Q: What does PET-MAD-S 1.6 (machine-learned potential) give for orthorhombic YSc2In2N5 (space group Imm2)?
A: The Voigt–Reuss–Hill shear modulus is 114.8 GPa, the Young's modulus (Voigt–Reuss–Hill average) is 285.3 GPa, the VRH Poisson's ratio is 0.242, the longitudinal sound velocity v_l (polycrystalline) is 7.280 km/s, the transverse sound velocity v_t of the polycrystalline aggregate is 4.245 km/s and the θ_D from the mean sound velocity is 604.5 K.

Q: What does PBE+U give for orthorhombic Li3AuNi2O4 (space group Fddd)?
A: The ΔH_f is -1.24 eV atom⁻¹.

Task: estimate the DFT (LDA) result for Ag2Ni3SbO8 (space group R-3m) (at 8 GPa).
Answer: magnetic moment 0.21 Bohr magnetons per atom

Task: estimate the PET-OMAD-S+D3(BJ) (machine-learned potential) result for hexagonal InB5N6 (space group P-62m).
Answer: V/N 9.7 Å^3/atom

Task: estimate the DFT (PBEsol) result for Sr2FeVO6 (space group P4/mmm) (on the lattice of Ca2FeVO6).
Answer: electronic density of states near the Fermi level (within about 0.2 eV) 0.254 states/eV per atom, spin polarisation in the vicinity of the Fermi level -42.33 % and maximum local spin moment 2.217 μ_B

Q: What does DFT (PBE) give for orthorhombic HfSnS4 (space group Imma) (-2.25% biaxial strain in the (010) plane)?
A: The maximum distance from Sn to its first-shell neighbors is 2.629 Å and the relative change in the (010) interplanar spacing is 1.279 %.

Q: What does PW91 give for fcc Ni?
A: The electronic density of states near the Fermi level (within about 0.2 eV) is 1.675 states/eV per atom, the ⟨v_F⟩ is 2.817 10⁵ m/s, the spin polarisation in the vicinity of the Fermi level is -79.32 % and the maximum local spin moment is 0.679 μ_B.
Measurements on Ni (Fm-3m) find an ordered moment of 0.6 μB (fcc, for Ni, 0 K, neutron diffraction).

Q: What does DFT (PBEsol) give for orthorhombic PtAuCu2Zn4 (space group Pmmm)?
A: The V/N is 13.6 Å^3/atom.

Q: What does DFT (LDA) give for wurtzite AlN (space group P63mc) (+1.6% biaxial strain in the (10-10) plane, other dimensions held)?
A: The mean NN distance is 1.887 Å, the smallest first-neighbour distance of aluminum is 1.887 Å and the maximum distance from Al to its first-shell neighbors is 1.906 Å.

Q: What does DFT (PBEsol) give for orthorhombic Pb2SbTaO6 (space group Amm2)?
A: The theoretical min. direct gap is 0.979 eV.

Task: estimate the DFT (PBEsol) result for tetragonal ordered InP0.5As0.25Sb0.25 (space group P-4m2) (at 8 GPa).
Answer: lowest optical phonon frequency at Γ (imaginary shown as negative) 14.17 cm^-1

Q: What does revPBE+D3(BJ) give for hexagonal AlBNP (space group P-6m2)?
A: The V/N is 13.2 Å^3/atom.

Q: What does PET-OMat-S (machine-learned potential) give for rhombohedral ordered Hf0.5Zr0.5C (space group R-3m) (-2.4% uniaxial strain along [1-100])?
A: The strain energy per atom is 9.078 meV per atom and the uniaxial tensile stress (negative in compression) is -9.588 GPa.

Q: What does DFT (PBE) give for cubic V4Co2C (space group Fd-3m)?
A: The magnetic moment is 0.25 Bohr magnetons per atom.

Q: What does DFT (PBEsol) give for monoclinic Cd3Cu3S5Se (space group Cm)?
A: The electronic density of states near the Fermi level (within about 0.4 eV) is 0.560 states/eV per atom.

Q: What does DFT (LDA) give for tetragonal CuSn5O6 (space group P4mm) (+1.2% biaxial strain in the (001) plane)?
A: The electronic density of states near the Fermi level (within about 0.4 eV) is 0.155 states/eV per atom, the strain energy per atom is 2.935 meV per atom and the average in-plane normal stress (+ tensile, − compressive) is 2.331 GPa.

Task: estimate the hybrid DFT (HSE06) result for a freestanding sheet of ScFeCl6 (+1% biaxial strain in its plane).
Answer: IP 8.75 eV

Q: What does HSE06@PBE give for rhombohedral InAlS3 (space group R3c) (+1.5% shear strain between [11-20] and [0001])?
A: The theoretical E_g is 2.32 eV.

Q: What does WC give for cubic perovskite CsPbBr3?
A: The theoretical E_g is 1.46 eV.

Task: estimate the DFT (PBE) result for orthorhombic ordered K0.5Li0.5TaO3 (space group Amm2).
Answer: V/N 12.9 Å^3/atom

Q: What does PET-OMAD-S (machine-learned potential) give for monoclinic Co3Sn3Si (space group Cm) (+1% biaxial strain in the (001) plane)?
A: The strain energy per atom is 1.724 meV per atom and the average in-plane normal stress (+ tensile, − compressive) is 1.784 GPa.

Q: What does HSE06@PBE give for monoclinic YInB2N4 (space group Cm) (at 10 GPa)?
A: The theoretical E_g is 2.06 eV.

Q: What does SevenNet-0 (machine-learned potential) give for tetragonal Pb2SnTiO6 (space group P4mm)?
A: The V/N is 14.9 Å^3/atom.

Q: What does DFT (r2SCAN) give for calcite-type CdCO3?
A: The stiffness matrix element C33 is 107.1 GPa, the stiffness matrix element C44 is 36.19 GPa, the VRH Poisson's ratio is 0.348, the longitudinal sound velocity v_l (polycrystalline) is 5.574 km/s, the transverse sound velocity v_t of the polycrystalline aggregate is 2.694 km/s and the θ_D from the mean sound velocity is 399.4 K.

Task: estimate the rVV10 result for vacancy-ordered double perovskite Cs2SnI6.
Answer: V/N 43.7 Å^3/atom
Experimentally, Cs2SnI6 (Fm-3m) has a volume of 43.67 Å³/atom (293 K, diffraction).

Q: What does DFT (PBE) give for cubic TaAs (space group F-43m) (remark: doubtful: it includes the strain energy of another functional's geometry)?
A: The energy relative to the I41md phase is 1056 meV per atom.

Task: estimate the DFT (PBE) result for orthorhombic PdCuAuSn (space group Pmm2).
Answer: theoretical E_g 0.00 eV

Q: What does DFT (PBE) give for orthorhombic ZnGa2Te4 (space group Aem2)?
A: The theoretical E_g is 0.83 eV.
Experimentally, ZnGa2Te4 (defect chalcopyrite, I-4) has a band gap of 1.35 eV (298 K, structure uncertain).

Task: estimate the DFT (PBEsol) result for ScNbC2 (space group R-3m) (+0.5% biaxial strain in the (0001) plane).
Answer: electronic density of states near the Fermi level (within about 0.2 eV) 0.162 states/eV per atom, ⟨v_F⟩ 5.275 10⁵ m/s, strain energy per atom 0.849 meV per atom and average in-plane normal stress (+ tensile, − compressive) 2.492 GPa

Q: What does r2SCAN+rVV10 give for orthorhombic ordered Nb0.5Ta0.5TiGe2 (space group Pmmm) (at 16 GPa)?
A: The electronic density of states near the Fermi level (within about 0.2 eV) is 0.456 states/eV per atom.

Q: What does DFT (r2SCAN) give for monoclinic ordered Al0.5In0.5N (space group Cm) (+1.5% biaxial strain in the (001) plane)?
A: The effective mass of electrons is 0.18 m_0.

Q: What does SevenNet-l3i5 (machine-learned potential) give for C-type Lu2Si2O7?
A: The V/N is 12.7 Å^3/atom.
In experiments on it, the volume is 12.51 Å³/atom (293 K, diffraction).